Computed values

cubic perovskite BaZrO3, starting from the Pm-3m structure by GW (G₀W₀@PBE) -> calculated Eg 4.6 eV [experimental value: band gap = 4.74 eV (cubic perovskite, UV-visible transmittance)]
HfVN2 (P4/mmm), spins ferromagnetic by DFT (LDA) -> magnetic moment per atom 0.0 Bohr magnetons per atom
ordered Cd0.25Zn0.75Te (P3m1), uniaxial strain ε = +1.5% along [0001] by DFT-PBE -> volume 31 Å^3/atom
TaPtS3Se, sheet by DFT-PBEsol (remark: doubtful) -> vacuum work function 5.0 eV
Fe2MnNi (P3m1) by MACE-MPA-0 (machine-learned potential) -> C44 55.40 GPa, νH 0.280, longitudinal sound speed in the polycrystalline material 5.313 km/s, isotropic aggregate VS 2.937 km/s, elastic Debye temperature θD 437.3 K
ordered Cd0.5Zn0.5S (P3m1), uniaxial strain ε = -1% along [0001] by DFT-PBEsol -> volume 22 Å^3/atom
L12 MnPt3 by DFT (LDA) -> N(E) within ~0.2 eV of EF 0.889 states/eV per atom, average Fermi velocity 3.626 10⁵ m/s, spin polarisation near the Fermi level 32.25 %, maximum local spin moment 3.599 Bohr magnetons [experimental value: ordered moment = 3.6 μB (Cu3Au type, for Mn, 77 K, neutron diffraction and magnetization)]
InGaAs2 (P3m1) by PET-OMAD-S+D3(BJ) (machine-learned potential) -> volume 25 Å^3/atom
NaCrS2 (C2/m) by DFT-r2SCAN -> mh* (harmonic average over directions) 0.733 m_0, maximum local spin moment 2.963 Bohr magnetons [experimental value: NaCrS2 (R-3m): ordered moment = 2.48 μB (for Cr, powder neutron diffraction)]
1T'-MoTe2, +4.5% biaxial strain in (001), no Poisson relaxation by PBE+D3(BJ) -> average nearest-neighbor distance ⟨dNN⟩ 2.749 Å, distance from molybdenum to the closest atom in its first coordination shell 2.706 Å, longest Mo bond length in the first coordination shell 3.024 Å
W3NbS4Te4 (Pm) by r²SCAN+D3(BJ) -> D_calc 7.879 g/cm3, average nearest-neighbor distance ⟨dNN⟩ 2.536 Å, unit cell dimension a 6.131 Å, unit-cell parameter b 3.301 Å, cell length c 13.36 Å, cell angle beta (conventional cell) 90.21 °
LaIn2BO6 (R32) by MACE-MPA-0 (machine-learned potential) -> bulk modulus B0 97 GPa
AgAl (P-6m2) by EAM (force field) (remark: doubtful: it relaxed to a cell whose proportions differ from the given one's by over 8%) -> volume 17 Å^3/atom [experimental value: AgAl (R-3m): volume = 17.18 Å³/atom (diffraction)]
rock-salt CaS (Fm-3m) by GW (G₀W₀@PBE) -> calculated Eg 4.2 eV [experimental value: band gap = 4.4 eV]
wurtzite GaN (P63mc), ε_biax = -0.75% in the (0001) plane by DFT-PBE -> mh* (harmonic average over directions) 0.418 m_0, total energy per atom referenced to zero strain 1.700 meV per atom, average in-plane stress (tensile positive) -3.095 GPa [experimental value: unstrained GaN (hexagonal, P63mc): hole mass = 0.6 m_e (298 K)]
Ba2CrSi2O8 (P4bm) by DFT-PBE -> magnetic moment per atom 0.2 Bohr magnetons per atom
CoNi2B3 (Cmcm) by DFT-PBE -> D_calc 7.236 g/cm3, average nearest-neighbor distance ⟨dNN⟩ 1.941 Å, unit cell dimension a 2.927 Å, unit-cell parameter b 7.301 Å, cell length c 8.967 Å
ordered Sc0.5Al0.5N (R-3m), +3% axial strain along [11-20] at fixed cross-section by DFT-r2SCAN (remark: doubtful) -> me* 0.40 m_0
MgZnSn2O6 (R3), ε_biax = -2.4% in the (0001) plane by HSE06@PBE -> calculated Eg 4.0 eV
NaLaHfTiO6 (F-43m) by PBE0 -> calculated minimum direct energy gap 4.690 eV
Ba2BiNbO6 (P4/mmm), under 16 GPa pressure by DFT-PBE -> (V − V0)/V0 -10.36 %
CsCl-type MgAg by SevenNet-l3i5 (machine-learned potential) (remark: without LO-TO splitting) -> highest phonon wavenumber at q = 0 (without LO–TO splitting) 181 1/cm
ferroelectric orthorhombic HfO2, uniaxial strain ε = +3% along [100] by DFT-PBE -> mh* (harmonic average over directions) 2.362 m_0, total energy per atom referenced to zero strain 7.587 meV per atom, uniaxial stress (tension positive) 6.757 GPa
AgCu3In2 (Amm2), +2.4% biaxial strain in the (001) plane by DFT-PBEsol -> N(E) within ~0.2 eV of EF 0.275 states/eV per atom, average in-plane stress (tensile positive) 2.560 GPa